First-principles data

We ran HSE06 on 2H-SnS2 and found that its computed smallest direct gap is 2.465 eV. Experiment gives it a smallest direct gap of 2.88 eV (CdI2 type, single crystal, forbidden direct transitions, optical absorption). We ran Tersoff (force field) on GeSi9 in R3m and found that its shear modulus (Hill average) is 52.66 GPa, its Young's modulus (Hill average) is 133.4 GPa, its elastic constant C11 is 176.5 GPa, its elastic constant C12 is 60.71 GPa, its elastic constant C13 is 49.27 GPa and its elastic constant C33 is 187.1 GPa. When cubic CaCl2 in Fm-3m, #225 (constrained to the SrCl2 lattice) is calculated with r²SCAN, the computed smallest direct gap is 5.433 eV. When unstrained CaCl2 (Pnnm) is measured, the band gap is 10.5 eV (single crystal, XPS and quantum yield). When rhombohedral ZnBi2SnO6 in R3, #146 is calculated with SevenNet-0 (machine-learned potential), the elastic constant C44 is 27.48 GPa, the Poisson's ratio (Hill average) is 0.354, the longitudinal speed of sound in a polycrystal is 3.804 km/s, the transverse speed of sound in a polycrystal is 1.806 km/s and the elastic Debye temperature is 251.0 K. When orthorhombic TiTaSi2 in Pmmm, #47 is calculated with LDA, the computed band gap is 0.00 eV. We ran PBEsol on orthorhombic Na2ZnBr4 in Pnma, #62 and found that its volume is 29.4 Å³/atom. In the lab, it shows a volume of 29.81 Å³/atom (diffraction). When monoclinic HfGe3Si2N8 in Pm, #6 is calculated with PBE, the volume is 12.7 Å³/atom. We ran MACE-MPA-0 (machine-learned potential) on orthorhombic BaPbZr2O6 in Pmm2, #25 and found that its shear modulus (Hill average) is 64.75 GPa, its Young's modulus (Hill average) is 167.9 GPa, its Poisson's ratio (Hill average) is 0.296, its longitudinal speed of sound in a polycrystal is 5.759 km/s, its transverse speed of sound in a polycrystal is 3.099 km/s and its elastic Debye temperature is 414.5 K. When InSc2N3 in P-3m1 (on the lattice of YSc2N3) is calculated with B3LYP, the computed band gap is 2.52 eV. We ran PBE on Li2TaNbO6 in R-3 and found that its hole mass (harmonic mean over directions) is 1.633 m_e. When orthorhombic TaWMo2P4 in Amm2, #38 (under biaxial strain of -1% in the (001) plane) is calculated with PET-OMat-S (machine-learned potential), the volume is 14.7 Å³/atom. We ran r2SCAN+D3(BJ) on orthorhombic NbZr3Se8 in Pmm2, #25 (constrained to the NbMo3Se8 lattice) (remark: doubtful: the average over energy may be far from the value at the Fermi level itself, and can even change the other way) and found that its density of states within about 0.4 eV of the Fermi level is 0.442 states/eV per atom. We ran MACE-MPA-0 (machine-learned potential) on NiAs-type AuSn and found that its energy of formation is -0.18 eV/atom. When it is measured, the formation enthalpy is -30.5 kJ/mol (hexagonal, 298 K). We ran revTPSS on orthorhombic SnSiO4 in Cmmm, #65 and found that its computed smallest direct gap is 2.044 eV. We ran r²SCAN on monoclinic Cs3LiCrO4 in C2/c, #15 and found that its net moment is 0.22 μB/atom. We ran PBE+D3(BJ) on BiI in P63/mmc (remark: doubtful) and found that its density of states within about 0.2 eV of the Fermi level is 1.112 states/eV per atom.